Computed values

rhombohedral GaAlAsSb (R3m, rhombohedral), under biaxial strain of -3% in the (0001) plane; HSE06@PBE; calculated direct gap Eg,dir: 1.139 eV
tetragonal BaYCu2O5 (P4/mmm, tetragonal); DFT-PBEsol (remark: doubtful: it includes the strain energy of another functional's geometry); ΔHf: -1.93 eV per atom
trigonal ScTaSe2Te2 (P3m1, trigonal); PBE+D3(BJ); mean atomic volume: 24.8 Å³/atom
AlB2-type tantalum diboride; DFT-PBEsol; Debye temperature from elastic constants: 660.1 K [lab value: Debye temperature = 452 K (calorimetric, low-temperature heat capacity)]
trigonal elemental selenium (P3_221, trigonal), under biaxial strain of +1% in the (11-20) plane; PBE+D3(BJ); strain energy per atom: 1.056 meV per atom; avg. in-plane stress (+ = tension): 0.730 GPa
trigonal NbAlC2 (P3m1, trigonal); DFT-PBE; crystal density: 4.773 g/cc; average nearest-neighbor distance ⟨dNN⟩: 2.062 angstrom; lattice parameter along the a axis: 3.557 angstrom; cell length c: 4.569 angstrom; average of the 4 shortest interatomic distances from the Al site: 2.077 angstrom
GaAl2As2Bi (P3m1); PBEsol+D3(BJ) (remark: doubtful: it includes the strain energy of another functional's geometry); ΔHf: -0.09 eV per atom
MoAlN2 (P3m1); rSCAN; D(E) averaged from about 0.2 eV below to about 0.2 eV above EF: 0.734 states/eV per atom; average Fermi velocity: 2.365 10⁵ m/s
rhombohedral LuAl3O6 (R3, rhombohedral); MACE-MPA-0 (machine-learned potential); shear modulus (VRH average): 101.2 GPa; Hill-averaged Young's modulus: 258.2 GPa; elastic tensor component C11: 368.9 GPa; elastic tensor component C12: 161.2 GPa; elastic tensor component C13: 97.54 GPa; elastic tensor component C33: 303.0 GPa
Co3PdSi8 (Pmmm); PET-OMat-S (machine-learned potential) (remark: without LO-TO splitting); top zone-centre optical mode: 379 cm-1
pyrochlore Y2Mn2O7, under biaxial strain of -0.75% in the (001) plane; DFT-PBEsol; calculated energy gap: 1.13 eV
trigonal CrTiVN3 (P-3m1, trigonal); PET-OMat-S (machine-learned potential); mean atomic volume: 9.0 Å³/atom
Co9S8 (Fm-3m); MACE-MPA-0 (machine-learned potential); mean atomic volume: 13.9 Å³/atom [lab value: volume = 14.39 Å³/atom (diffraction)]
tetragonal Bi2O2Se (bismuth oxyselenide) (I4/mmm, tetragonal), uniaxial strain ∥ [001]: -4.5%; revPBE; calculated energy gap: 0.30 eV
ThCr2Si2-type BaPd2As2 (I4/mmm, tetragonal), relaxed from I4/mmm; MS2 (remark: doubtful: it includes the strain energy of another functional's geometry); total-energy difference E − E_P4/mmm: 14.61 meV per atom
AlIn2GaO6 (R3); r2SCANh; calculated direct gap Eg,dir: 4.068 eV